First-principles data

| Crystal | Symmetry | System | Functional | Remark | Result | experimental value |
|---|---|---|---|---|---|---|
| In$_{6}$N$_{3}$PAs$_{2}$ | Cm | neutral P$_{\mathrm{N}}$ defect (site 1 of 3), periodic cell with 36 atoms | HSE06 | - | calculated gap between the highest occupied and lowest unoccupied levels 0.031 eV | - |
| ScBa$_{2}$AsO$_{6}$ | Fm$\bar{3}$m | N$_{\mathrm{O}}$ defect, substituted fraction x = 1/24 | r²SCAN | - | net magnetic moment of the simulation cell (spin only) 1 Bohr magnetons; largest atomic spin magnetic moment 0.623 Bohr magnetons | - |
| Al$_{5}$PtIr$_{4}$ | P4/mmm | - | MS-B86bl | - | calculated band gap E$_{g}$ 0.0 eV | - |
| anatase TiO$_{2}$ | I4$_{1}$/amd | (110) facet, 5.3 Å slab | WC | - | calculated smallest valence-to-conduction band gap at the same k-point 2.830 eV | bulk TiO2 (anatase, I41/amd): smallest direct gap = 3.98 eV (experiment quoted from earlier work) |
| ZrScN$_{2}$ | P4/mmm | (110) facet, 4.5 Å slab | HSE06 | - | density of electronic states g(E) within roughly 0.2 eV on either side of the Fermi level 0.279 states/eV per atom | - |
| chalcostibite CuSbS2 | Pnma | Ti substituting for Cu, 1 in 8 | N12 | - | calculated gap between the highest occupied and lowest unoccupied levels 0.000 eV | - |
| In$_{4}$Ni$_{4}$Co$_{4}$Zr$_{3}$Hf | P$\bar{4}$3m | - | LDA | - | density of electronic states g(E) within roughly 0.4 eV on either side of the Fermi level 0.826 states/eV per atom; near-E$_{F}$ spin polarization -5.23 %; largest atomic spin magnetic moment 0.365 Bohr magnetons | - |
| AgInTe2 | I-42d | Hf substituting for Ag, 1 in 10 | r2SCAN+D3(BJ) | doubtful | energy of substitution 1.4 eV | - |